Computed values

compound & symmetry & case & functional & remark & bulk modulus [GPa] & observed \\
\hline
GaAl$_{3}$N$_{4}$ & #160 & - & DFT (PBEsol) & - & 199 & - \\
ZrS2 & R-3m & - & rev-vdW-DF2 & - & 36 & ZrS2 (P-3m1): bulk modulus 32.7 GPa (powder, synchrotron XRD without pressure medium) \\
Cs$_{5}$CuO$_{2}$Te & #123 & - & DFT (r2SCAN) & - & 20 & - \\
Pd$_{4}$Ag$_{2}$AlZn & #123 & - & DFT (r2SCAN) & - & 146 & - \\
Mn2Au5Si & Pbam & - & PET-OMat-S (machine-learned potential) & - & 111 & - \\
Ti$_{3}$Ni$_{4}$ & #139 & fixed Ti$_{3}$Pd$_{4}$ cell & PET-OMat-S (machine-learned potential) & - & 50 & - \\
Au$_{2}$PdSn$_{4}$ & #166 & - & DFT (r2SCAN) & - & 85 & - \\
Ru$_{4}$SiGe & #26 & - & DFT (PBEsol) & - & 273 & - \\
SnSeTe & #12 & fixed PtSeTe cell & r2SCAN+rVV10 & - & 118 & - \\
Ca$_{6}$SO$_{2}$Cl$_{6}$ & #162 & - & SevenNet-l3i5+D3(BJ) (machine-learned potential) & - & 32 & - \\
InCuSc$_{2}$O$_{4}$ & #187 & - & DFT (PBEsol) & - & 134 & - \\
calcium tin nitride (CaSnN2) & Pmmn, No. 59 & - & DFT (PBEsol) & - & 100 & - \\
MgAlAsSe & R3m & - & PET-OMat-S (machine-learned potential) & - & 54 & - \\
PtAg3 & P63/mmc & started as P63/mmc & DFT (r2SCAN) & - & 116 & - \\
Fe$_{3}$Zn & #139 & - & MACE-MPA-0 (machine-learned potential) & doubtful: it relaxed to a cell whose proportions differ from the given one's by over 8% & 141 & - \\
Ga$_{3}$Al$_{2}$As$_{2}$Sb$_{3}$ & #119 & - & DFT (r2SCAN) & - & 61 & - \\